With DFT-r2SCAN, we obtain for the Nb₃MoBS₄ (100) surface (I4/mcm, #140) a workfunction of 5.47 eV.
Calculations on LiAlW2N4 (Pnnm) with DFT-r2SCAN yield a shear modulus of 220 GPa and an E of 527 GPa.
With the study of adsorption in HSE06+D4 (starting from r2SCAN's structures), we obtain for the Mo₂Ga₂C (0001) surface (P6₃/mmc, #194) an O adsorption energy (HSE06+D4) of -0.62 eV, a C adsorption energy (HSE06+D4) of 1.60 eV and an E_ads(C) − E_ads(O) (HSE06+D4) of 2.22 eV.
With DFT-r2SCAN, we obtain for Nb₁₀O₂₃ (C2/m, #12) a shear modulus of 58 GPa and an E of 156 GPa.
Calculations on the MgAl₂Te₄ (100) surface (Aem2, #39) with r2SCAN+rVV10 yield a surface energy γ of 0.55 J m⁻².
Calculations on V₂O₅ (P3̄m1, #164) with DFT-r2SCAN yield a calculated E_g (direct) of 2.26 eV. Experimentally, V2O5 (Pmmn) has a smallest direct gap of 2.3 eV (powder, diffuse reflectance).
With r2SCAN+rVV10, we obtain for K4PtIn2 (P-3m1) a crystallographic density D_x of 2.84 g/cm³, a formation energy with respect to competing phases of 52 meV atom⁻¹, a cohesive energy of 2.36 eV/atom and a DOS(E_F) of 0.58 per eV per atom.
Calculations on NiSe (Cmcm) with DFT (LDA) yield a calculated VBM–CBM gap of 0.00 eV.
Calculations on RbCuZnTe₂ (I4̄m2, #119) with HSE06 with spin-orbit coupling yield a calculated VBM–CBM gap of 1.60 eV.
Calculations on the Ir₂TlAs₂ (001) surface (I4/mmm, #139) with DFT-r2SCAN yield a surface energy γ of 0.15 J m⁻².
With DFT-r2SCAN, we obtain for LiAcMo₆Se₆S₂ (P1, #1) a r2SCAN-calculated ε_inf of 11.80.
Calculations on Sr₄Sc₇HfZr₄AsS₂₃ (P1, #1) with r2SCAN+rVV10 yield an atomic volume of 24.9 A^3/atom.
Calculations on Ba₃CrNb₃₂O₅₆ (P1, #1) with DFT-r2SCAN yield a heat of formation of -2.72 eV/atom.
Calculations on Na₂C₁₃(BH₄) (P3, #143) with r2SCAN+rVV10 yield an atomic volume of 9.3 A^3/atom.
With DFT-HSE06, we obtain for YHO (Pnma, #62) a calculated E_g (direct) of 4.72 eV.
Calculations on CsBa₆Ti₃Ru₂O₁₈ (P3̄m1, #164) with r2SCAN+rVV10 yield an atomic volume of 15.5 A^3/atom.
Calculations on TlBH₄ (F4̄3m, #216) with r2SCAN+rVV10 yield a net magnetization of 0.00 μ_B/atom.
Calculations on Li₂Mg₈InGaO₁₂ (C2/m, #12) with r2SCAN+rVV10 yield a K_0 of 164 GPa.
Calculations on LiPbCu₁₅Zn₇Sn₈S₃₂ (P1, #1) with r2SCANh yield a heat of formation of -0.61 eV/atom.
With r2SCAN+U+rVV10, we obtain for Cu₄O₄N (P1̄, #2) a shear modulus of 22 GPa and an E of 59 GPa.
With DFT-HSE06, we obtain for K₄NbAlAs₄ (I222, #23) a calculated E_g (direct) of 1.23 eV and a bandgap calculated with spin–orbit coupling (SOC) of 1.22 eV.
With DFT-r2SCAN, we obtain for the ScNb₂Os₄Al (102) surface (P4/mmm, #123) a surface energy γ of 3.18 J m⁻².
With r2SCAN+rVV10, we obtain for SiTe₂ (I2₁3, #199) a crystallographic density D_x of 3.77 g/cm³, a formation energy with respect to competing phases of 56 meV atom⁻¹ and a cohesive energy of 3.30 eV/atom. In experiments on SiTe2 (phase not stated), the density is 4.39 g/cm³.
With DFT-r2SCAN, we obtain for Ca₅Au₂Pb₄ (Pbam, #55) a heat of formation of -0.70 eV/atom.